WC predicts that zinc-blende BP (F-43m) (-1.5% biaxial strain in the (001) plane) has a mean atomic volume of 11.6 Å³/atom. In experiments on unstrained BP (F-43m), the volume is 11.77 Å³/atom (diffraction).
DFT-r2SCAN gives C15 YIr$_{2}$ (#227) a mean atomic volume of 17.9 Å³/atom. In experiments on it, the volume is 17.58 Å³/atom (diffraction).
DFT-PBEsol gives Ba3Sr5 (I4/mmm) a mean atomic volume of 55.0 Å³/atom.
SCAN predicts that PdSe (#131) has a mean atomic volume of 21.5 Å³/atom. As measured, PdSe (P42/mbc) has a volume of 19.50 Å³/atom (153 K, diffraction).
DFT-r2SCAN predicts that Cr (#229) has a mean atomic volume of 11.2 Å³/atom. In the lab, it shows a volume of 11.99 Å³/atom (diffraction).
DFT-PBE gives rhombohedral GeTe a mean atomic volume of 28.4 Å³/atom. Measurements on GeTe (Fm-3m) find a volume of 27.27 Å³/atom (diffraction).
DFT-PBEsol gives B2NAs (P-4m2) (+1% biaxial strain in the (100) plane) a mean atomic volume of 9.6 Å³/atom.
PET-OMAD-S (machine-learned potential) gives Rb4I3Br (Pm-3m) a mean atomic volume of 46.6 Å³/atom.
DFT (LDA) gives rhombohedral Bi (#166) a mean atomic volume of 33.9 Å³/atom. Experiment gives Bi (R-3m) a volume of 34.99 Å³/atom (4 K, diffraction).
DFT-PBEsol gives InN (F-43m) a mean atomic volume of 15.5 Å³/atom. As measured, InN (P63mc) has a volume of 15.39 Å³/atom (diffraction).
DFT-PBE gives hcp Mg a mean atomic volume of 22.8 Å³/atom. In experiments on it, the volume is 23.24 Å³/atom (diffraction).
DFT-PBEsol predicts that fcc Ca (#225) has a mean atomic volume of 40.6 Å³/atom. As measured, it has a volume of 43.34 Å³/atom (diffraction).
DFT (LDA) predicts that rock-salt SrSe (#225) has a mean atomic volume of 28.9 Å³/atom. Experiment gives it a volume of 30.23 Å³/atom (diffraction).
DFT (LDA) predicts that Sc$_{3}$BTl (#221) has a mean atomic volume of 19.1 Å³/atom. In experiments on it, the volume is 18.47 Å³/atom (diffraction).
DFT (LDA) predicts that Ga2InN3 (I-4m2) has a mean atomic volume of 12.3 Å³/atom.
DFT-PBEsol gives rock-salt LuS (#225) a mean atomic volume of 18.7 Å³/atom. Measurements on it find a volume of 18.82 Å³/atom (diffraction).
PET-OMAD-S (machine-learned potential) gives TaHfC$_{2}$ (#166) a mean atomic volume of 11.5 Å³/atom.
DFT-PBEsol gives 211 MAX phase V$_{2}$AlC a mean atomic volume of 11.7 Å³/atom.
AM05 gives face-centered cubic Pd (at 4 GPa) a mean atomic volume of 14.3 Å³/atom. As measured, Pd (Fm-3m) at ambient pressure has a volume of 14.75 Å³/atom (diffraction).
DFT-r2SCAN predicts that AlScIn2N4 (I-4m2) has a mean atomic volume of 11.4 Å³/atom.
MACE-MPA-0 (machine-learned potential) gives Ca$_{2}$N (#166) (at 1 GPa) a mean atomic volume of 22.7 Å³/atom. In experiments on Ca2N (R-3m) at ambient pressure, the volume is 24.02 Å³/atom (298 K, diffraction).
DFT-PBE gives Cs$_{2}$RbI$_{3}$ (#164) a mean atomic volume of 49.0 Å³/atom.
vdW-DF2 gives famatinite Cu3SbS4 (I-42m) a mean atomic volume of 22.7 Å³/atom. Experimentally, Cu3SbS4 (I-42m) has a volume of 19.49 Å³/atom (diffraction).
DFT-PBEsol predicts that rock-salt BaSe (Fm-3m) (at 2 GPa) has a mean atomic volume of 33.7 Å³/atom. Experiment gives BaSe (Fm-3m) at ambient pressure a volume of 35.94 Å³/atom (diffraction).